{"formula": "HgZn4Te5", "sg": "I-4m2, no. 119", "xc": "PET-OMat-S (machine-learned potential)", "remark": "without LO-TO splitting", "top zone-centre optical mode [cm^-1]": 185}
{"formula": "Y2RhNi", "sg": "P4/mmm, no. 123", "xc": "DFT (PBEsol)", "average Fermi velocity [10⁵ m/s]": 4.876, "Hill-averaged shear modulus GH [GPa]": 38.03, "Young's modulus E in the Hill approximation [GPa]": 101.8, "stiffness matrix element C11 [GPa]": 155.2, "stiffness matrix element C12 [GPa]": 80.61, "stiffness matrix element C13 [GPa]": 78.12}
{"formula": "TaCuGa2", "sg": "P4/mmm", "xc": "HSE06 hybrid DFT", "remark": "doubtful: it includes the strain energy of another functional's geometry", "ΔEf [eV atom⁻¹]": -0.24}
{"formula": "Ba4Hf3TiO12", "sg": "Amm2", "xc": "r2SCAN meta-GGA", "lowest zone-center optical phonon frequency (negative if imaginary) [cm^-1]": 59.82, "mean clamped-ion dielectric constant": 4.475, "direction-averaged n(0)": 2.115}
{"formula": "SrZnSbH", "sg": "P3m1", "xc": "HSE06 hybrid DFT", "electron effective mass [m₀]": 0.23}
{"formula": "Au2Cu3", "sg": "R-3m, no. 166", "xc": "EAM (force field)", "bulk modulus B0 [GPa]": 131}
{"formula": "MoPd4", "sg": "I4/m", "case": "+3% biaxial strain in the (001) plane", "xc": "MEAM (force field)", "V/N [Å3/atom]": 15.0}
{"formula": "Sb3Se2", "sg": "R-3m, no. 166", "case": "(0001) biaxial strain, ε = -1.2%", "xc": "DFT (PBEsol)", "lowest zone-center optical phonon frequency (negative if imaginary) [cm^-1]": 43.21}
{"formula": "MgSn", "sg": "Pm-3m", "case": "on the lattice of InSn", "xc": "r2SCAN+SOC", "remark": "doubtful", "average Fermi velocity [10⁵ m/s]": 12.38}
{"formula": "Cr4NiGaS8", "sg": "F-43m, no. 216", "xc": "r2SCAN meta-GGA", "largest local spin magnetic moment μ_spin [μ_B]": 2.877}
{"formula": "Mo2SSe2Te", "sg": "Pm, no. 6", "case": "(001) biaxial strain, ε = +1%", "xc": "SevenNet-l3i5+D3(BJ) (machine-learned potential)", "V/N [Å3/atom]": 20.5}
{"formula": "Na2InGaTe4", "sg": "I-42m, no. 121", "xc": "r2SCAN+D3(BJ)-ATM+SOC", "V/N [Å3/atom]": 35.6}
{"formula": "Rb2AuCuS2", "sg": "C2/m", "xc": "PET-OMAD-S (machine-learned potential)", "V/N [Å3/atom]": 31.1}
{"formula": "ZrGeO4", "sg": "Cmmm", "xc": "MACE-MPA-0 (machine-learned potential)", "Hill-averaged shear modulus GH [GPa]": 96.33, "Young's modulus E in the Hill approximation [GPa]": 248.4, "VRH Poisson's ratio": 0.289, "polycrystalline P-wave velocity [km s⁻¹]": 7.707, "transverse elastic wave velocity in the polycrystal [km s⁻¹]": 4.197, "Debye temperature derived from elastic moduli [K]": 617.0}
{"formula": "gallium(III) antimonide (GaSb)", "case": "under 3 GPa pressure", "measured": "GaSb (zincblende, F-43m) at ambient pressure: thermal conductivity = 0.33 W/(cm K)", "xc": "PET-OMat-S (machine-learned potential)", "direction-averaged lattice contribution to the thermal conductivity at 300 K [W/(m K)]": 25.91, "average lattice thermal conductivity of the isotopically pure crystal at 300 K [W/(m K)]": 26.68}
{"formula": "rhombohedral Bi2Te3", "sg": "R-3m", "case": "-1.2% uniaxial strain along [1-100]", "measured": "unstrained Bi2Te3 (R-3m): volume = 33.87 Å³/atom (diffraction)", "xc": "r2SCAN+D4", "V/N [Å3/atom]": 35.1}
{"formula": "GaAl6BN8", "sg": "F-43m, no. 216", "case": "under 4.5 GPa pressure", "xc": "r2SCAN meta-GGA", "V/N [Å3/atom]": 9.8}
{"formula": "Sr2AlAsO6", "sg": "Fm-3m, no. 225", "case": "+2% [111] uniaxial strain", "xc": "r2SCAN+D3(BJ)-ATM", "calculated band-gap energy [eV]": 2.10}
{"formula": "MnPd2Pb", "sg": "Fm-3m, no. 225", "xc": "DFT (PBEsol)", "density of states N(E) averaged over approximately EF ± 0.2 eV [states/eV per atom]": 0.492, "average Fermi velocity [10⁵ m/s]": 6.200, "DOS spin polarization near EF [%]": -8.02, "largest local spin magnetic moment μ_spin [μ_B]": 4.043}
{"formula": "Sc2AuIn", "sg": "P4/mmm, no. 123", "case": "under 1 GPa pressure", "xc": "DFT (PBEsol)", "V/N [Å3/atom]": 20.1}
{"formula": "MgPb2SnSe3S", "sg": "Pm, no. 6", "xc": "HSE06 hybrid DFT", "remark": "doubtful: the gap is so narrow that the bands may be inverted", "electron effective mass [m₀]": 0.12}
{"formula": "OsPdAs", "sg": "F-43m, no. 216", "xc": "PET-OMat-S (machine-learned potential)", "ΔEf [eV atom⁻¹]": 0.13}
{"formula": "CaNiCu2", "sg": "R3m, no. 160", "xc": "TASK", "density of states N(E) averaged over approximately EF ± 0.2 eV [states/eV per atom]": 0.410, "average Fermi velocity [10⁵ m/s]": 6.214}
{"formula": "SrPdP", "sg": "P-6m2, no. 187", "xc": "r2SCAN meta-GGA", "length of lattice vector a [Å]": 4.134, "c lattice constant [Å]": 4.468, "density ρ [g/cm^3]": 5.650, "average nearest-neighbor distance ⟨dNN⟩ [Å]": 2.681}